First-principles data

Formula	Space group	System	Method	Remark	Result	measured
Z-phase TaCrN	P4/nmm	-	TM	doubtful: it includes the strain energy of another functional's geometry	energy of formation -0.83 eV/atom	-
(10-10)-oriented Au2In6Sn surface	P-3m1	8.0 Å slab	PBEsol	-	work function 4.11 eV	-
C2GaZnZr4	P-6m2	-	r2SCAN+D3(BJ)-ATM	-	density of states within about 0.4 eV of the Fermi level 0.524 states/eV per atom	-
Cd5Rh2	Pbam	neutral interstitial Ar atom (Ar(i)), 28-atom supercell, Rh-rich conditions	PBEsol	-	defect formation energy 4.08 eV	-
NaBaCoH6	F-43m	Y substituting for Ba, 1 in 4	LDA	doubtful: differences from other cells or methods may come from unequal k-meshes, smearings or other settings	net spin moment of the cell 0.000 μB; largest spin moment on one atom 0.000 μB	-
CdGe2Na2S6	Cc	Mg dopant on a Cd site (Mg(Cd)), 1/4 substitution	r2SCAN	-	lattice constant a 7.336 Å; lattice constant b 12.65 Å; lattice constant c 11.64 Å; mean distance from the doped site to its 4 nearest neighbours 2.453 Å; change in volume per atom -0.489 %	-
Al6As5Sb	R3	neutral Sb interstitial, 48-atom cell, from the pure elements	r2SCAN+D3(BJ)	doubtful: it includes the strain energy of another functional's geometry	defect formation energy 3.72 eV	-
Bi5InLa2	Cmmm	-	PBEsol	-	density of states within about 0.4 eV of the Fermi level 0.591 states/eV per atom	-
Fe2CoNi3	Cmmm	-	WC	doubtful: it includes the strain energy of another functional's geometry	energy of formation -0.06 eV/atom	-
HfMg8Pb4Zr3	I4/mmm	-	LDA	-	density of states within about 0.4 eV of the Fermi level 0.510 states/eV per atom	-
GeK2Rb2SiZn2	Amm2	-	PBEsol	-	longitudinal speed of sound in a polycrystal 2.982 km/s; transverse speed of sound in a polycrystal 1.609 km/s; elastic Debye temperature 168.9 K	-
Sc6In2N	Fm-3m	(111) surface, 10.3 Å film	PBEsol	-	density of states within about 0.2 eV of the Fermi level 1.173 states/eV per atom	-
φ-Al10Mn3	-	Co dopant on an Al site (Co(Al)) (12-fold site), 1/20 substitution	vdW-DF2	doubtful: it includes the strain energy of another functional's geometry	substitution energy 0.09 eV	-
(11-20)-oriented Au2Pd surface	R-3m	4.3 Å slab	HSE06	doubtful: it includes the strain energy of another functional's geometry	surface energy 1.24 J/m2	-
AgCl6KRe	P312	-	HSE06	-	energy of formation -1.04 eV/atom	-
MgPb4Se5	C2/m	neutral Se-site vacancy (V(Se)) (site 3 of 3), 30-atom cell, μi = μi(pure element)	r2SCAN-L	doubtful: it includes the strain energy of another functional's geometry	defect formation energy 2.65 eV	-
GeSi3W2	P21/m	neutral Si-site vacancy (V(Si)) (site 1 of 3), 24 atoms per supercell	r2SCAN	-	density of states within about 0.4 eV of the Fermi level 0.333 states/eV per atom	-
Nb2S11SeTa2	Pm	-	HSE06+D3(BJ)	doubtful	calculated band gap 0.36 eV	-
Al3CuNi	-	film, in (11-20) orientation,, ~8 Å thick, outermost Al replaced by Mg	PBEsol	-	work function 3.47 eV	-
HfIr3	Pm-3m	-	PET-MAD-S 1.6 (machine-learned potential)	-	volume 15.4 Å³/atom	volume 15.13 Å³/atom (diffraction)
V3Rh7	C2/m	-	r2SCAN	-	volume 13.5 Å³/atom	-
AsBiRb6S8	P-43m	-	HSE06	-	energy of formation -0.88 eV/atom	-
Ca2CuPt3	R-3m	-	HSE06	-	bulk modulus 120 GPa	-
SnTiZr2	P4/mmm	Hf dopant on a Zr site (Hf(Zr)), 1/16 substitution	HSE12	-	density of states within about 0.4 eV of the Fermi level 0.771 states/eV per atom	-
As4BeCdSn2	I-42m	Li dopant on a Be site (Li(Be)), 1/5 substitution	mBEEF	doubtful: it includes the strain energy of another functional's geometry	substitution energy 0.39 eV	-
Hf2Si	I4/mcm	W dopant on a Hf site (W(Hf)), 1/16 substitution	r2SCAN	-	lattice constant a 6.496 Å; lattice constant c 5.168 Å; mean distance from the doped site to its 15 nearest neighbours 3.119 Å; change in volume per atom -1.917 %	-
AsCaCoFO4	C2/c	neutral Ca-on-Co antisite (Ca(Co)), 32-atom cell, μi = μi(pure element)	r2SCAN	-	defect formation energy -4.58 eV	-
MgCu2SiTe3S	Pc	-	HSE06	-	energy of mixing from MgCu2SiS4 and MgCu2SiTe4 in the Pmn21 structure 29.54 meV/atom	-
(100)-oriented CaCo2PSi surface	I4mm	5.7 Å slab	PBEsol+DMFT	-	largest lasting moment of a d shell in the paramagnet 0.244 μB; largest instantaneous moment of a d shell 1.373 μB; mass enhancement of the quasiparticles 1.397	-
ZrV5Ir2	P-4m2	-	PBEsol	-	density of states within about 0.4 eV of the Fermi level 0.842 states/eV per atom	-
Ga2In2S3Se	Cm	-	r2SCAN+D3(BJ)	-	energy of formation -0.73 eV/atom	-
AlGaMgSSe2Te	P1	-	PET-MAD-S 1.6 (machine-learned potential)	-	transverse speed of sound in a polycrystal 2.291 km/s; elastic Debye temperature 254.7 K	-